r2SCAN meta-GGA predicts that Sc2Ni3Ga in P63/mmc has a number of electrons in occupied 4p states per Ga atom of 2.8 and a normalized first moment of the occupied Ga 4p projected density of states about E_F of -3.23 eV.
r2SCAN meta-GGA predicts that NiCu4Au5 in P4/mmm has an average volume of nickel atoms by Bader partitioning of 10.7 Å^3, an average volume of copper atoms by Bader partitioning of 10.9 Å^3 and an average volume of gold atoms by Bader partitioning of 17.9 Å^3.
r2SCAN meta-GGA predicts that Rb4Np3PuO12 in Fmmm has a m_e* of 4.90 m_e.
r2SCAN+U gives AgMnO3 in Im-3 a site-projected magnetic moment of Mn of 3.15 Bohr magnetons and a site-projected magnetic moment of O of -0.04 Bohr magnetons.
r2SCAN meta-GGA predicts that Zr2TiAs2 in P4/mbm has a Ti quadrupolar coupling constant C_Q (absolute value) of 18.8 MHz, a highest zero-field quadrupole resonance frequency of the Ti nuclei of 4.03 MHz, an As-site V_zz of 4.47 ×10²¹ V/m², a η of the EFG at As of 0.53, an As quadrupolar coupling constant C_Q (absolute value) of 33.6 MHz and a highest zero-field quadrupole resonance frequency of the As nuclei of 17.6 MHz.
r2SCAN+rVV10 gives SrPt4Bi12 in Im-3 a D(E_F) of 0.51 per eV per atom.
r2SCAN meta-GGA gives Ce2HfNbN5 in Cmc21 a Hf-site V_zz of 10.5 ×10²¹ V/m², a η of the EFG at Hf of 0.58, a Hf quadrupolar coupling constant C_Q (absolute value) of 853 MHz, a highest zero-field quadrupole resonance frequency of the Hf nuclei of 176 MHz, a Nb-site V_zz of 5.77 ×10²¹ V/m² and a η of the EFG at Nb of 0.48.
r2SCAN meta-GGA predicts that AgWAsO6 in P-31c has a m_e* of 0.67 m_e.
r2SCAN meta-GGA gives Mg2Ni5B2As in P4/mbm a number of electrons in occupied 3d states per Ni atom of 8.9, a normalized first moment of the occupied Ni 3d projected density of states about E_F of -2.51 eV, a number of electrons in occupied 2p states per B atom of 2.9, a normalized first moment of the occupied B 2p projected density of states about E_F of -4.64 eV, a number of electrons in occupied 4s states per As atom of 1.7 and a normalized first moment of the occupied As 4s projected density of states about E_F of -12.25 eV.
r2SCAN meta-GGA predicts that Ba6Ge2O in P21/c has an elastic constant C46 of 0.6 GPa.
r2SCAN meta-GGA predicts that Cs2Sb4O11 in C2/m has an average volume of cesium atoms by Bader partitioning of 34.9 Å^3, an average volume of antimony atoms by Bader partitioning of 9.2 Å^3 and an average volume of oxygen atoms by Bader partitioning of 15.1 Å^3.
r2SCAN meta-GGA gives YAu6In2 in C2/m an average volume of yttrium atoms by Bader partitioning of 13.7 Å^3, an average volume of gold atoms by Bader partitioning of 21.6 Å^3 and an average volume of indium atoms by Bader partitioning of 16.8 Å^3.
r2SCAN+U gives brannerite-type copper metavanadate in C2/m an average volume of copper atoms by Bader partitioning of 9.2 Å^3, an average volume of vanadium atoms by Bader partitioning of 6.7 Å^3 and an average volume of oxygen atoms by Bader partitioning of 12.7 Å^3.
r2SCAN meta-GGA gives MgFe2NiC in P4/mmm a R at λ = 450 nm of 40 %, a R at λ = 550 nm of 41 %, a R at λ = 633 nm of 50 % and a R at λ = 650 nm of 50 %.
r2SCAN meta-GGA predicts that Mo3CrRh4 in I4/mmm has a PDOS(E_F) of molybdenum 4d orbitals per eV per atom of Mo of 0.59, a PDOS(E_F) of chromium 3d orbitals per eV per atom of Cr of 0.58 and a PDOS(E_F) of rhodium 4d orbitals per eV per atom of Rh of 0.33.
r2SCAN meta-GGA predicts that Ti3Pd2Al3 in Immm has a formation energy of -0.6 eV atom⁻¹.
HSE06 hybrid DFT predicts that Cu6ScO8 in Fm-3m has a highest Cu on-site moment magnitude within atom-centered spheres of 0.70 Bohr magnetons and a highest O on-site moment magnitude within atom-centered spheres of 0.19 Bohr magnetons.
r2SCAN meta-GGA predicts that potassium silver carbonate in Ibca has a number of electrons in occupied 3p states per K atom of 6.0, a normalized first moment of the occupied K 3p projected density of states about the VBM of -12.17 eV, a number of electrons in occupied 4d states per Ag atom of 9.8, a normalized first moment of the occupied Ag 4d projected density of states about the VBM of -3.07 eV, a number of electrons in occupied 2p states per C atom of 1.4 and a normalized first moment of the occupied C 2p projected density of states about the VBM of -6.52 eV.
r2SCAN meta-GGA predicts that Sc6CoGa2 in P-62m has a formation energy of -0.4 eV atom⁻¹.
r2SCAN meta-GGA gives Ba4ZrOs3O12 in R-3m a number of electrons in occupied 5p states per Ba atom of 5.9, a normalized first moment of the occupied Ba 5p projected density of states about the VBM of -12.99 eV, a number of electrons in occupied 4d states per Zr atom of 1.9, a normalized first moment of the occupied Zr 4d projected density of states about the VBM of -5.18 eV, a number of electrons in occupied 5d states per Os atom of 5.7 and a normalized first moment of the occupied Os 5d projected density of states about the VBM of -3.98 eV.
r2SCAN meta-GGA gives NiPtGe2 in Pmc21 a number of electrons in occupied 3d states per Ni atom of 8.9, a normalized first moment of the occupied Ni 3d projected density of states about E_F of -2.57 eV, a number of electrons in occupied 5d states per Pt atom of 8.9, a normalized first moment of the occupied Pt 5d projected density of states about E_F of -4.34 eV, a number of electrons in occupied 4s states per Ge atom of 1.5 and a normalized first moment of the occupied Ge 4s projected density of states about E_F of -9.32 eV.
r2SCAN meta-GGA predicts that 6H-perovskite Ba3ZnRu2O9 has a Zn-site V_zz of 0.61 ×10²¹ V/m², a η of the EFG at Zn of 0.00, a Zn quadrupolar coupling constant C_Q (absolute value) of 1.79 MHz, a highest zero-field quadrupole resonance frequency of the Zn nuclei of 0.538 MHz, a Ru-site V_zz of -0.60 ×10²¹ V/m² and a η of the EFG at Ru of 0.00.
r2SCAN+U+rVV10 shifted to the HSE06 gap predicts that KNaWBr6 in P-31c has a computed offset of the absorption onset above the band gap of 0.26 eV, a photon energy at which the direct absorption coefficient reaches 10 μm⁻¹ of 3.43 eV, an α_dir(589 nm) of 3.4 per μm and an ideal solar cell efficiency η (thickness L = 0.5 μm, direct absorption) of 21.9 %.
r2SCAN meta-GGA gives CeFeGe3 in I4mm a site-projected magnetic moment of Ce of -0.95 Bohr magnetons and a site-projected magnetic moment of Fe of 1.44 Bohr magnetons.
As measured, Co2GeO4 (Fd-3m) has an optical gap of 3.16 eV (at an unstated temperature, by diffuse reflectance spectroscopy) and a band gap of 3.16 eV (diffuse reflectance). GW (G0W0 from r2SCAN) predicts that Co2GeO4 in R-3m has a computed smallest direct band-gap energy E_g,dir of 2.18 eV, a computed band gap with SOC of 2.18 eV, a spectral weight of the quasiparticle peak at the VBM of 0.63 and a QP weight at the CBM of 0.65.
r2SCAN meta-GGA predicts that AlAsS4 in P-42c has a r2SCAN band gap without spin-orbit coupling of 2.28 eV.
r2SCAN meta-GGA predicts that La3Mg2Pd2Si4 in Immm has a mean Bader charge on lanthanum atoms of 1.57 e, a mean Bader charge on magnesium atoms of 1.50 e, a mean Bader charge on palladium atoms of -1.10 e and a mean Bader charge on silicon atoms of -1.38 e.
r2SCAN+U gives TlCoCrF6 in Cm an average volume of thallium atoms by Bader partitioning of 34.0 Å^3, an average volume of cobalt atoms by Bader partitioning of 9.1 Å^3, an average volume of chromium atoms by Bader partitioning of 7.4 Å^3 and an average volume of fluorine atoms by Bader partitioning of 14.3 Å^3.
r2SCAN meta-GGA predicts that Ca2Pt7AlSi3 in I-4m2 has an average volume of calcium atoms by Bader partitioning of 12.4 Å^3, an average volume of platinum atoms by Bader partitioning of 22.6 Å^3, an average volume of aluminum atoms by Bader partitioning of 6.1 Å^3 and an average volume of silicon atoms by Bader partitioning of 10.9 Å^3.
r2SCAN meta-GGA predicts that NaPu2F7 in R-3m has an E above hull of 61 meV atom⁻¹, a crystal binding energy relative to isolated atoms of 5.26 eV atom⁻¹, a density ρ of 6.78 g/cm3 and a spin-orbit-corrected formation energy per atom of -3.855 eV atom⁻¹.
r2SCAN+rVV10 gives K3PaZr2Te6 in C2/m a size of the spin moment per protactinium atom with spin-orbit interaction included of 1.10 Bohr magnetons and a size of the spin moment per zirconium atom with spin-orbit interaction included of 0.72 Bohr magnetons.
r2SCAN meta-GGA predicts that Hf6Rh5Pd in Immm has a L* (CIELAB colour) of 72, a CIELAB a* of 14, a b* value of 18 and a CIELAB chroma of 23.